- HfZrNb2O8 (Pm): DFT-PBEsol a 5.348 Å, cell parameter along the b axis 3.279 Å, lattice parameter c 7.809 Å
- InGaAlAs3 (P3m1, no. 156), (11-20) surface, film thickness 6.2 Å: hybrid DFT (HSE06) electron affinity (EA) 4.51 eV
- In2AlP2As (Imm2, no. 44), (100) surface, film thickness 8.3 Å: hybrid DFT (HSE06) VBM depth below vacuum 5.78 eV
- Si3Ge2Sn (P3m1, no. 156): PET-OMAD-S (machine-learned potential) formation energy per atom 0.08 eV atom⁻¹
- stishovite (silicon(IV) oxide) (P42/mnm, no. 136): GLLB-SC calculated direct band gap 8.234 eV [observed: optical gap 8.75 eV (single crystal, 290 K, optical absorption threshold)]
- TaW (Cmmm, no. 65), (010) surface, film thickness 4.6 Å: DFT-PBE surface energy 2.75 J/m²
- orthorhombic PdS2 (Pbca), sheet, 2 layers: DFT (LDA) electron affinity (EA) 4.90 eV
- gallium monoselenide, neutral Se vacancy (site 2 of 3) in a sheet, calculated in a cell of 36 atoms: HSE06@PBE calculated maximum gap around the Fermi energy 1.841 eV, calculated E_gap (HOMO-LUMO) 1.841 eV
- MgCuAl2 (Cmcm, no. 63), (010) surface, film thickness 9.2 Å: DFT (r2SCAN) work function Φ 3.64 eV
- TaWMo2 (Cmm2, no. 35): DFT-PBE a 3.197 Å, cell parameter along the b axis 4.555 Å, lattice parameter c 9.014 Å, density 14.09 g/cc, average distance from each atom to its closest neighbor 2.733 Å, closest atom–atom distance 2.713 Å
- Al4P3As (Pm, no. 6): DFT-PBEsol bulk modulus K 83 GPa
- 2H-TaS2 (P63/mmc): PW91 mean density of states in a window of roughly ±0.2 eV centred on EF 0.748 states/eV per atom
- Al3BN4, two-dimensional crystal: rSCAN VBM depth below vacuum 5.64 eV
- In2ScAlO6 (Cm): DFT-PBE density 5.409 g/cc, average distance from each atom to its closest neighbor 1.998 Å, a 11.72 Å, cell parameter along the b axis 3.182 Å, lattice parameter c 6.779 Å, conventional-cell β 105.1 degrees
- 4H-germanium, (10-10) surface, 13.9 Å slab, dangling bonds saturated with H: DFT-PBEsol E_surf with the bulk solid and H2 molecules as reference states 0.321 J/m²
- TiNbCu2 (P4mm, no. 99), (110) surface, film thickness 4.4 Å: DFT-PBEsol surface energy 2.06 J/m²
- molybdenum, (110) surface, film thickness 6.6 Å: DFT-PBEsol average distance from each atom to its closest neighbor 2.643 Å, extent of the slab's atomic coordinates along the surface normal 4.263 Å, closest atom–atom distance 2.643 Å
- GeSi3 (R3m, no. 160), (11-20) surface, 11.6 Å slab, dangling bonds saturated with H: DFT-PBE electron affinity (EA) 3.53 eV
- InAlN2 (P3m1, no. 156), (11-20) surface, film thickness 8.3 Å: DFT-PBE surface energy 1.30 J/m²
- indium(II) telluride (P63/mmc, no. 194), substitutional Pb impurity at the In site, doped at 1 in 16, biaxially strained by -1.2% in the (0001) plane: vdW-DF-cx (remark: doubtful: the moment doesn't fit the electron count, so bands are partly filled on this k-mesh) total spin magnetic moment of the cell 0.558 Bohr magnetons, maximum site-projected spin moment 0.077 Bohr magnetons
- alpha-sodium aluminum dioxide (R-3m, no. 166), (11-20) surface, film thickness 5.7 Å: DFT-PBEsol electron affinity (EA) 1.99 eV
- RhCo (P-6m2), (11-20) surface, 9.3 Å film: MACE-MPA-0 (machine-learned potential) surface energy 2.38 J/m²
- Zn8SeS3Te4 (I-4m2, no. 119): PET-OMAD-S (machine-learned potential) arithmetic mean of the Voigt and Reuss shear moduli 27.63 GPa, VRH-averaged elastic modulus E 71.56 GPa, frequency of the highest optical mode at Γ in the computed cell 274.3 cm⁻¹, energy of mixing ΔE_mix (reference states: Zn2SeTe and Zn2STe, both in space group P-4m2) 1.520 meV/atom, polycrystalline Poisson's ratio ν (Hill average) 0.295, polycrystalline longitudinal elastic wave velocity vl 4.247 km/s
- SnPbSi4Ge6 (C222, no. 21): PET-OMAD-S (machine-learned potential) arithmetic mean of the Voigt and Reuss shear moduli 28.84 GPa, VRH-averaged elastic modulus E 75.01 GPa, frequency of the highest optical mode at Γ in the computed cell 372.0 cm⁻¹, energy of mixing ΔE_mix (reference states: SnSi2Ge3 and PbSi2Ge3, both in space group I-4m2) 0.754 meV/atom
- Al2NP (R3m, no. 160), (11-20) surface, film thickness 5.2 Å: PET-OMat-S (machine-learned potential) surface energy 0.76 J/m²
- Li2TaNbO6 (R3), neutral Li interstitial, 40-atom cell: DFT-PBEsol (remark: doubtful) total spin magnetic moment of the cell 0.164 Bohr magnetons, maximum site-projected spin moment 0.040 Bohr magnetons
- Fe6Co5Ni (Pmmm, no. 47), neutral Co vacancy (site 1 of 3), calculated in a cell of 24 atoms: DFT-PBE mean density of states in a window of roughly ±0.4 eV centred on EF 0.797 states/eV per atom, DOS spin polarization near EF -60.94 %, total spin magnetic moment of the cell 50.47 Bohr magnetons, maximum site-projected spin moment 2.839 Bohr magnetons
- MgCd2SeTe2 (Cm, no. 8), (010) surface, film thickness 4.5 Å: LAK VBM depth below vacuum 5.94 eV
- Ge4TeSe3, two-dimensional crystal: PW91 VBM depth below vacuum 4.47 eV
- NbMoS2Se2 (P-6m2, no. 187), substitutional P impurity at the Se site, 1 in every 8 substituted: rev-vdW-DF2 mean density of states in a window of roughly ±0.4 eV centred on EF 0.410 states/eV per atom
- Si2CGe (Cm, no. 8), (010) surface, film thickness 8.6 Å: DFT-PBE VBM depth below vacuum 4.88 eV
- wurtzite cadmium monosulfide, (10-10) surface, film thickness 7.3 Å: PBE0@PBE electron affinity (EA) 3.79 eV [observed: CdS (P63mc): electron affinity 4.8 eV (single crystal, photoemission)]